First-principles data

Task: estimate the r²SCAN+rVV10 result for Be2 Cd3 Se1 Te4 [I-4m2, No. 119].
Answer: volume 28.1 Å³ per atom

Task: estimate the GGA-PBEsol result for Se2 Tl1 Y1 [R-3m, No. 166].
Answer: volume 27.8 Å³ per atom

Task: estimate the vdW-DF2 result for C2 Si1 Ti2 V1 [P3m1, No. 156].
Answer: volume 12.2 Å³ per atom

Experiment gives unstrained ScAlO3 (Pnma) a volume of 9.30 Å³/atom (283 K, diffraction).
Task: estimate the r²SCAN result for ScAlO<sub>3</sub> (scandium aluminate) [P2<sub>1</sub>/m, No. 11] (ε<sub>biax</sub> = +1.5% in the (100) plane).
Answer: volume 12.0 Å³ per atom

Task: estimate the GFN1-xTB (tight binding) result for Al5P3As2 [Imm2] (at 1 GPa).
Answer: volume 21.1 Å³ per atom

Q: What does PBEsol+D3(BJ) give for P4 Si1 Sn1 Zn2 [I-4, No. 82]?
A: The volume is 19.9 Å³ per atom.

Q: What does BEEF-vdW give for Zr3Ru2NiGa3 [P-62m]?
A: The volume is 16.8 Å³ per atom.

Task: estimate the r²SCAN result for AgMg2AlTe4 [I-42m] (at 1.5 GPa).
Answer: volume 31.2 Å³ per atom

Q: What does GGA-PBEsol give for Hf2 Ir1 Mn3 [R-3m, No. 166] (ε<sub>biax</sub> = -2% in the (11-20) plane) (remark: not the ground state; doubtful)?
A: The volume is 14.2 Å³ per atom.

Task: estimate the r²SCAN+rVV10 result for Au2 Sn1 Te3 [Cmc2<sub>1</sub>, No. 36] (remark: doubtful: the cells may differ in a second way, such as a distortion that only some of them made, so their differences needn't come from the stated change).
Answer: volume 32.0 Å³ per atom

Task: estimate the MS-B86bl result for Hf2Zr3In [P4/mmm].
Answer: volume 22.5 Å³ per atom

Q: What does r²SCAN give for Cu1 Ga1 Ir1 Rh1 [F-43m, No. 216]?
A: The volume is 13.2 Å³ per atom.

Task: estimate the r²SCAN result for Au2 Cs1 Rb1 Se4 Te2 [C2, No. 5] (under uniaxial strain of -0.5% in the [100] direction).
Answer: volume 34.2 Å³ per atom

Q: What does SevenNet-l3i5 (machine-learned potential) give for YSc3O8 [Cm]?
A: The volume is 11.5 Å³ per atom.

Q: What does r²SCAN give for C2 Li1 Lu1 O6 [R-3, No. 148] (under uniaxial strain of +1.6% in the [0001] direction)?
A: The volume is 10.5 Å³ per atom.

Task: estimate the HISS result for Al6 Mo1 Ti4 W1 [C2/m, No. 12].
Answer: volume 15.5 Å³ per atom

Q: What does GGA-PBEsol give for Cu2 Sc2 Zn1 [Immm, No. 71]?
A: The volume is 16.3 Å³ per atom.

Q: What does r²SCAN give for Ba3Ti2O7 [I4/mmm]?
A: The volume is 14.3 Å³ per atom.

Task: estimate the GFN1-xTB (tight binding) result for W2Mo2Se7S [P1] (remark: doubtful: it relaxed to a cell whose proportions differ from the given one's by over 8%).
Answer: volume 18.9 Å³ per atom

Task: estimate the r²SCAN result for As2 B1 K3 [C2/c, No. 15].
Answer: volume 31.1 Å³ per atom

Q: What does GGA-PBEsol give for vacancy-ordered double perovskite Cs2ZrBr6 [Fm-3m]?
A: The volume is 34.9 Å³ per atom.

Task: estimate the HSE result for C1 Cr1 N2 Nb2 [Immm, No. 71] (ε<sub>biax</sub> = -1.5% in the (010) plane).
Answer: volume 10.0 Å³ per atom

Q: What does GGA-PBEsol give for Ag1 Al1 Au2 [P4/mmm, No. 123]?
A: The volume is 16.3 Å³ per atom.

Q: What does PET-OMat-S (machine-learned potential) give for F3 In1 V1 [Pm-3m, No. 221] (ε<sub>biax</sub> = -3% in the (111) plane)?
A: The volume is 15.2 Å³ per atom.

Q: What does GGA-PBEsol give for Hf1 K2 Pb1 Te4 [P2/m, No. 10]?
A: The volume is 34.0 Å³ per atom.

Task: estimate the GGA-PBEsol result for Mo1 N6 W5 [P-62m, No. 189].
Answer: volume 10.0 Å³ per atom

Q: What does BEEF-vdW give for Y2GaSi [Pm]?
A: The volume is 22.8 Å³ per atom.

Task: estimate the r²SCAN result for Pd1 Te1 Y2 [R3m, No. 160].
Answer: volume 27.4 Å³ per atom

Task: estimate the GGA-PBEsol result for C6 Cr1 Si2 W3 [P3m1, No. 156].
Answer: volume 11.5 Å³ per atom

Task: estimate the mBEEF result for Ag1 Sc1 Te2 [P-4m2, No. 115].
Answer: volume 34.3 Å³ per atom

Q: What does GGA-PBEsol give for Ba4 C2 Cu1 Na1 O10 [I-42m, No. 121]?
A: The volume is 14.2 Å³ per atom.

Q: What does GGA-PBEsol give for As6 Ba1 Sr8 [R-3, No. 148]?
A: The volume is 32.1 Å³ per atom.